First-principles data

DFT-PBEsol run on Au5Mn2Sb (space group I4/mmm) finished: calculated electronic band gap = 0.0 eV
DFT-HSE06 run on Rb4TeSSe4 (space group Cm), (100) biaxial strain, ε = +1.6% finished: unit-cell parameter a = 11.01 angstrom, cell length b = 8.059 angstrom, lattice parameter c = 8.259 angstrom, mass density = 3.708 g/cm^3, average nearest-neighbor distance ⟨dNN⟩ = 2.810 angstrom, distance from tellurium to the closest atom in its first coordination shell = 2.541 angstrom
DFT-r2SCAN run on VNb2TaSi4 (space group Pmmm), at 12 GPa finished: volume = 14 Å^3/atom
DFT-PBEsol run on BaSrAl4S8 (space group C222), (100) biaxial strain, ε = -2% finished: volume = 23 Å^3/atom
DFT-r2SCAN run on Ba2Bi2O5 (space group P21/c), under 3 GPa finished: calculated electronic band gap = 2.1 eV
DFT-HSE06 run on BeCd3SeTe3 (space group Amm2) finished: volume = 30 Å^3/atom
DFT-r2SCAN run on NbW2Al (space group I41/amd) finished: formation enthalpy = 0.1 eV atom⁻¹
v2-sregTM run on Co7Ni2 (space group P-31m) finished: magnetic moment per atom = 1.5 μB per atom
rigid-ion Morse (force field) run on BaSr2Ti3O9 (space group P4/mmm), (100) biaxial strain, ε = +1% finished: strain energy = 1.746 meV atom⁻¹, mean in-plane stress σ∥ (positive = tensile) = 2.241 GPa
DFT-r2SCAN run on YLuC3N6 (space group Cm) finished: effective mass of electrons = 0.79 m0
DFT-PBEsol run on Pd2Ga (space group C2/m) finished: volume = 14 Å^3/atom [lab value: Pd2Ga (Pnma): volume = 14.54 Å³/atom (diffraction)]
DFT (LDA) run on TiNiZn4Cd2 (space group P4/mmm), same cell size and shape as MnNiZn4Cd2 finished: D(E) averaged from about 0.2 eV below to about 0.2 eV above EF = 0.382 states/eV per atom
MS-B86bl run on Y2Cr2C3 (space group C2/m), (001) biaxial strain, ε = -1% finished: D(E) averaged from about 0.2 eV below to about 0.2 eV above EF = 0.594 states/eV per atom, strain energy = 2.182 meV atom⁻¹, mean in-plane stress σ∥ (positive = tensile) = -2.644 GPa
vdW-DF2 run on Cs3RbK2BiAs (space group P3m1) finished: D(E) averaged from about 0.2 eV below to about 0.2 eV above EF = 0.776 states/eV per atom
DFT-PBEsol run on half-Heusler ErNiBi (space group F-43m) finished: D(E) averaged from about 0.2 eV below to about 0.2 eV above EF = 2.703 states/eV per atom, average vF = 0.589 10⁵ m/s, spin polarisation near the Fermi level = -91.78 %, VRH shear modulus G = 46.40 GPa, VRH-averaged elastic modulus E = 116.8 GPa, single-crystal elastic constant C11 = 163.8 GPa
DFT (LDA) run on K4F3Br (space group Pmmm) (remark: doubtful) finished: harmonic average of the effective mass of holes over crystal directions = 1.437 m0
PBEsol+DMFT run on Na3MnCl5 (space group I4/mcm) finished: maximum PM-phase persistent d-shell moment = 4.833 μB, highest instantaneous on-site magnetic moment of the d electrons = 4.849 μB
DFT-r2SCAN run on La2Pt4InSi3 (space group P-4m2), (001) biaxial strain, ε = +2% finished: strain perpendicular to the (001) plane = -2.466 %
r2SCAN+D3(BJ) run on HfTeHI (space group R3m), +4.5% shear deformation between [1-100] and [0001] (remark: doubtful) finished: effective mass of electrons = 0.53 m0
MACE-MPA-0 (machine-learned potential) run on WFeCo6 (space group I4/mmm), same cell size and shape as WFeIr6 finished: bulk modulus K = 68 GPa
DFT-PBEsol run on Pb4MgS3Se2 (space group I4mm), +3% shear deformation between [100] and [001] finished: effective mass of electrons = 0.24 m0
DFT-r2SCAN run on W3MoSi2 (space group Fmm2), same cell size and shape as Ta3MoSi2 finished: average nearest-neighbor distance ⟨dNN⟩ = 2.587 angstrom, ⟨dNN⟩ (W site, 15-fold coordination) = 2.993 angstrom
rSCAN run on InAl4P4As (space group I-4) finished: volume = 22 Å^3/atom
Stillinger-Weber (force field) run on Cd3Hg5S4Se4 (space group P3m1) finished: VRH shear modulus G = 26.04 GPa, VRH-averaged elastic modulus E = 68.08 GPa, single-crystal elastic constant C11 = 96.26 GPa, single-crystal elastic constant C12 = 42.57 GPa, single-crystal elastic constant C13 = 38.17 GPa, single-crystal elastic constant C33 = 99.63 GPa
MACE-MPA-0 (machine-learned potential) run on NbCuAl (space group Imma) finished: lowest ω_opt(Γ) (< 0 if imaginary) = 95.44 cm^-1
HISS run on TiFe4Ir (space group F-43m), spins up-up-down-down finished: magnetic moment per atom = 0.0 μB per atom
HSE06+D3 run on C3S2 (carbon subsulfide) (space group Cmce), +1.5% shear deformation between [100] and [010] finished: calculated Eg^dir = 2.912 eV, strain energy = 0.034 meV atom⁻¹, shear stress component = 0.026 GPa
DFT-r2SCAN run on CsLiGeF6 (space group P312) (remark: doubtful) finished: harmonic average of the effective mass of holes over crystal directions = 3.222 m0
DFT-PBEsol run on TlSbF4 (space group C2) finished: VRH shear modulus G = 5.56 GPa, VRH-averaged elastic modulus E = 14.78 GPa, longitudinal acoustic velocity (polycrystalline average) = 1.943 km s⁻¹
DFT-r2SCAN run on CoNiAu2Sn8 (space group Pmmm) finished: volume = 22 Å^3/atom
DFT-HSE06 run on Ta2WO8 (space group P1), same cell size and shape as V2WO8 finished: absorption edge at α = 10 μm⁻¹ = 4.199 eV, reflectivity at 589 nm = 16.19 %, refractive index at 589 nm = 2.346, absorption index k at 589 nm = 0.000, refractive index at 193 nm = 2.641, absorption index k at 193 nm = 1.479
DFT-PBEsol run on AuCuPS4 (space group I-4) finished: volume = 21 Å^3/atom